Calculated properties

Task: estimate the GGA-PBEsol result for hcp Zn (P63/mmc).
Answer: a 2.612 Å, cell parameter along the c axis 4.797 Å, theoretical density 7.661 g/cm³, average nearest-neighbor distance 2.612 Å and shortest nearest-neighbor distance 2.612 Å
Measurements on Zn (P63/mmc) find a = 2.659, c = 4.935 Å (η, hexagonal) and a density of 7.14 g/cm³ (distorted hcp, 298 K).

Task: estimate the GGA-PBE result for As replacing P (AsP) (next to 3 Ru and 6 Zr) in h-ZrRuP (P-62m, No. 189) (11.1% As).
Answer: DOS within ~0.4 eV of EF 0.536 states/eV per atom

Q: What does r²SCAN give for marcasite-type CuSe2?
A: The DOS within ~0.2 eV of EF is 0.463 states/eV per atom.

Task: estimate the r²SCAN result for a (10-10) film of GaAs (about 10 Å thick, with Sb for the outermost As).
Answer: electron affinity (EA) 3.82 eV

Q: What does GGA-PBEsol give for ordered Sc0.5In0.5N (P4/mmm, No. 123) (remark: without LO-TO splitting)?
A: The highest Γ-point phonon frequency is 508 cm⁻¹.

Task: estimate the GGA-PBE result for N replacing C (NC) (next to 3 Si) in NbSiC2 (P3m1, No. 156) (1 in 16).
Answer: ΔE_sub -1.22 eV

Task: estimate the r²SCAN result for the (110) surface of Ti2ZrCN2 (I4mm, No. 107) (8.7 Å film).
Answer: DOS within ~0.2 eV of EF 0.262 states/eV per atom

Task: estimate the GGA-PBEsol result for ordered Al0.75Ga0.25P (P-43m, No. 215).
Answer: static k value 11.1

Q: What does PET-OMAD-S (machine-learned potential) give for Cs3TlPb4Br12 (Pm, No. 6)?
A: The K0 is 15 GPa.

Q: What does GGA-PBE give for the (110) surface of GaP (3.9 Å film)?
A: The electron affinity (EA) is 3.73 eV.
Experimentally, it has an electron affinity of 3.74 eV ((110) face, photoemission ionisation energy less the band gap).

Task: estimate the GGA-PBEsol result for InBPAs (P3m1, No. 156).
Answer: formation energy 0.14 eV atom⁻¹

Task: estimate the rVV10 result for Au replacing Cu (AuCu) in Cu2Al3 (P-3m1, No. 164) (1 in 12) (remark: doubtful: it includes the strain energy of another functional's geometry).
Answer: ΔE_sub -0.14 eV